How well do first-principles methods describe C5H7N3OS (P-1)?

Volume. Measurements give 10.35 Å³/atom (293 K, diffraction). Calculations give 9.57 Å³/atom with r2SCAN+rVV10.